## arsenic pentaselenide (Fdd2, orthorhombic)
MS2 results
electron effective mass m*: 0.63 m0

## PbMgSeTe (P3m1, trigonal)
GLLB-SC results
electron effective mass m*: 0.46 m0

## lithium bismuthate (R-3, rhombohedral), at the lattice parameters of LiNbO₃
revTPSS results
electron effective mass m*: 0.35 m0

## GaAl₂N₃ (Immm, orthorhombic)
PBEsol results
electron effective mass m*: 0.37 m0

## sodium pertechnetate (I4₁/a, tetragonal), pressure: 3 GPa
PBE results
electron effective mass m*: 2.58 m0

## Al₄TeSeS₂ (P3m1, trigonal), uniaxial [11-20] strain of +3%
PBE+D3(BJ) results
remark: doubtful: the gap is so narrow that the bands may be inverted
electron effective mass m*: 0.57 m0

## ordered GaSe₀.₅S₀.₅ (R3m, rhombohedral), [1-100], [0001] shear strain component = +2.25%
PBE+D3(BJ) results
electron effective mass m*: 0.15 m0

## Zn5Se4Te (I-4m2)
r²SCAN results
electron effective mass m*: 0.12 m0

## tetragonal PbTiO3 (P4mm)
LDA results
remark: doubtful
electron effective mass m*: 0.66 m0

## Sr₂HfGeO₆ (Fm-3m, cubic)
r²SCAN results
electron effective mass m*: 0.44 m0

## PbCdSn₂S₄ (C2/m, monoclinic)
LDA results
remark: doubtful: the gap is so narrow that the bands may be inverted
electron effective mass m*: 0.22 m0

## ScZnGaO₄ (R3m, rhombohedral), at the lattice parameters of ScZnAlO₄
LDA results
electron effective mass m*: 0.37 m0

## defect chalcopyrite cadmium gallium selenide, (110) biaxial strain, ε = +0.75%
PBE+D3 results
electron effective mass m*: 0.14 m0
observed: unstrained CdGa2Se4 (I-4): electron mass 0.14 m_e (single crystal, 13 K, analysis of measured exciton spectra)

## Ba₂ZrTiO₆ (Amm2, orthorhombic)
PBE results
electron effective mass m*: 0.73 m0

## α-quartz silica (P3₂21, trigonal)
PBE results
electron effective mass m*: 0.51 m0
observed: SiO2 (amorphous): electron mass 0.5 m_e (film, tunnelling effective mass, thermally grown thin oxide, Fowler-Nordheim tunnelling)

## Si₂GeO₆ (C2, monoclinic), under biaxial strain of +2.4% in the (001) plane, other dimensions fixed
rev-vdW-DF2 results
electron effective mass m*: 0.53 m0

## Pb₃HfTi₂O₉ (Pmm2, orthorhombic)
PBEsol results
remark: doubtful
electron effective mass m*: 1.08 m0

## TaNbO5 (P21/m), at 8 GPa
PBE results
electron effective mass m*: 0.54 m0

## ordered InSe₀.₅S₀.₅ (P-6m2, hexagonal)
PBE+D3(BJ) results
electron effective mass m*: 0.10 m0

## θ-aluminum oxide (C2/m, monoclinic), (001) biaxial strain, ε = -3%
LDA results
electron effective mass m*: 0.45 m0

## MoSSe, sheet, +0.8% uniaxial strain in its plane, at right angles to a shortest lattice vector
LDA results
remark: doubtful
electron effective mass m*: 0.51 m0

## Ga₃Sc₂AlPN₅ (P3, trigonal), (11-20) biaxial strain, ε = +3%
PBEsol results
electron effective mass m*: 0.41 m0

## AgCuCl₂ (P3m1, trigonal), (0001) biaxial strain, ε = +3.6%
LDA results
electron effective mass m*: 0.18 m0

## Sr₂HfTiO₆ (P4/mmm, tetragonal)
PBEsol results
remark: doubtful
electron effective mass m*: 0.66 m0